Computed values

We ran PBEsol on GaAlP$_{2}$ (11$\bar{2}$0) (space group P3m1, no. 156) (slab thickness = 5.8 Å) and found that its E$_{vac}$ − E$_{VBM}$ is 5.73 eV.
We ran PBEsol on RuPdSi$_{4}$ (11$\bar{2}$0) (space group R$\bar{3}$m, no. 166) (slab thickness = 6.0 Å) and found that its mean nearest-neighbor separation is 2.400 Å, its slab thickness d between the centres of the outermost atoms is 4.075 Å and its minimum atomic pair distance r$_{min}$ is 2.360 Å.
When neutral W$_{Si}$ (site 1 of 2) in WSiC$_{2}$ (space group P3m1, no. 156) (32-atom supercell, referenced to the pure elements) is calculated with PET-OMAD-S (machine-learned potential), the E$_{form}$ is 2.28 eV.
When neutral S$_{i}$ in WMoS$_{2}$Se$_{2}$ (space group P$\bar{6}$m2, no. 187) (24-atom simulation cell) is calculated with HSE06@PBE, the theoretical widest gap in the density of states around E$_{F}$ is 0.875 eV and the theoretical gap between the highest occupied and lowest unoccupied levels is 0.875 eV. Experiment gives WMoS2Se2 (alloy, P63/mmc) an optical gap of 1.74 eV (nanostructure, UV-Vis absorbance).
We ran MACE-MPA-0 (machine-learned potential) on neutral V$_{O}$ (site 2 of 3) in thortveitite-type indium digermanate (33-atom supercell, referenced to the pure elements) and found that its E$_{form}$ is 3.29 eV.
We ran PBE on SrCaSi (space group Pnma) and found that its theoretical direct band gap is 0.433 eV.
We ran LDA on Ti$_{3}$Co$_{3}$SiGe$_{2}$ (space group P$\bar{6}$, no. 174) and found that its mean atomic volume is 12.8 Å³ per atom.
We ran PBE on wurtzite gallium monoarsenide (11$\bar{2}$0) (space group P6$_{3}$mc, no. 186) (slab thickness = 12.0 Å) and found that its electron affinity χ is 3.87 eV. In experiments on GaAs (F-43m), the electron affinity is 4.07 eV (p-type).